DFT results

Calculations on orthorhombic CrHf$_{15}$N$_8$ in #44 with r²SCAN yield a site magnetic moment (max.) of 2.45 μB, a magnetisation μ$_{0M}$ of 0.00 T, a magnitude of the spin polarization at the Fermi level of 0.00 % and an energy advantage of parallel spin alignment over the best alternative arrangement of -23 meV per magnetic atom. With r2SCAN+rVV10, we obtain for rhombohedral LaCuO$_3$ a site magnetic moment (max.) of 0.71 μB, a magnetisation μ$_{0M}$ of 0.00 T and an energy advantage of parallel spin alignment over the best alternative arrangement of -88 meV per magnetic atom. Calculations on Li16Tl15Zn16PtS32 in P1 with r2SCANh (remark: the magnetic order is undecided) yield a site magnetic moment (max.) of 0.50 μB and a magnetisation μ$_{0M}$ of 0.01 T. Calculations on monoclinic InOsO$_4$ in #13 with r²SCAN yield a site magnetic moment (max.) of 1.21 μB, a magnetisation μ$_{0M}$ of 0.00 T and an energy advantage of parallel spin alignment over the best alternative arrangement of -101.9 meV per magnetic atom. With r2SCAN+U, we obtain for monoclinic Ti$_2$Si$_2$O$_7$ in #12 a site magnetic moment (max.) of 0.73 μB, a magnetisation μ$_{0M}$ of 0.00 T and an energy advantage of parallel spin alignment over the best alternative arrangement of -10 meV per magnetic atom. Calculations on triclinic Ca$_7$AgPd$_8$Te$_8$O$_{48}$ in #2 with r2SCANh (remark: the magnetic order is undecided) yield a site magnetic moment (max.) of 0.52 μB and a magnetisation μ$_{0M}$ of 0.01 T. With r2SCAN+rVV10, we obtain for orthorhombic cerium diantimonide in #64 (remark: the magnetic order is undecided) a site magnetic moment (max.) of 0.88 μB, a magnetisation μ$_{0M}$ of 0.11 T, a magnitude of the spin polarization at the Fermi level of 66 % and an energy advantage of parallel spin alignment over the best alternative arrangement of 3 meV per magnetic atom. Calculations on triclinic Zn$_{15}$CoW$_8$O$_{32}$ in #1 with r2SCAN+U (remark: the magnetic order is undecided) yield a site magnetic moment (max.) of 2.47 μB, a magnetisation μ$_{0M}$ of 0.05 T and an energy advantage of parallel spin alignment over the best alternative arrangement of -1 meV per magnetic atom. Calculations on hexagonal Pr$_2$Co$_2$I in #194 with r²SCAN (remark: 4f moments left out; the magnetic order is undecided) yield a site magnetic moment (max.) of 1.72 μB, a magnetisation μ$_{0M}$ of 0.24 T, a magnitude of the spin polarization at the Fermi level of 33 % and an energy advantage of parallel spin alignment over the best alternative arrangement of 3 meV per magnetic atom. With r²SCAN, we obtain for D019 Co$_3$Pt in #194 a site magnetic moment (max.) of 2.04 μB, a magnetisation μ$_{0M}$ of 1.47 T, a magnitude of the spin polarization at the Fermi level of 43 % and an energy advantage of parallel spin alignment over the best alternative arrangement of 98 meV per magnetic atom. As measured, it has a saturation magnetisation of 1.382 T (hexagonal). Calculations on monoclinic Gd$_2$ZrO$_5$ in #14 with r²SCAN (remark: the magnetic order is undecided) yield a site magnetic moment (max.) of 6.84 μB, a magnetisation μ$_{0M}$ of 0.00 T and an energy advantage of parallel spin alignment over the best alternative arrangement of -2 meV per magnetic atom. Calculations on Sc7Ni2Te2 in Imm2 with r2SCAN+rVV10 (remark: the magnetic order is undecided) yield a site magnetic moment (max.) of 0.09 μB, a magnetisation μ$_{0M}$ of 0.03 T, a magnitude of the spin polarization at the Fermi level of 8 % and an energy advantage of parallel spin alignment over the best alternative arrangement of 1 meV per magnetic atom. Calculations on rhombohedral NaCrSe$_2$ in #166 with r2SCAN+rVV10 (remark: the magnetic order is undecided) yield a site magnetic moment (max.) of 2.96 μB, a magnetisation μ$_{0M}$ of 0.43 T and an energy advantage of parallel spin alignment over the best alternative arrangement of 0.0 meV per magnetic atom. Experimentally, it has an ordered moment of 2.36 μB (for Cr, powder neutron diffraction) and a saturation moment per atom of 0.75 μB (single crystal, in a saturating field, 2 K, SQUID magnetometry). Calculations on triclinic Bi$_{16}$MnSn$_{15}$O$_{56}$ in #2 with r²SCAN (remark: the magnetic order is undecided) yield a site magnetic moment (max.) of 2.55 μB and a magnetisation μ$_{0M}$ of 0.03 T. Calculations on tetragonal Ti$_2$VPd in #131 with r²SCAN yield a site magnetic moment (max.) of 1.34 μB, a magnetisation μ$_{0M}$ of 0.00 T, a magnitude of the spin polarization at the Fermi level of 0.00 % and an energy advantage of parallel spin alignment over the best alternative arrangement of -55 meV per magnetic atom. With r²SCAN, we obtain for infinite-layer CaCuO$_2$ a site magnetic moment (max.) of 0.47 μB, a magnetisation μ$_{0M}$ of 0.00 T and an energy advantage of parallel spin alignment over the best alternative arrangement of -40 meV per magnetic atom. In experiments on it, the ordered moment is 0.51 μB (for Cu).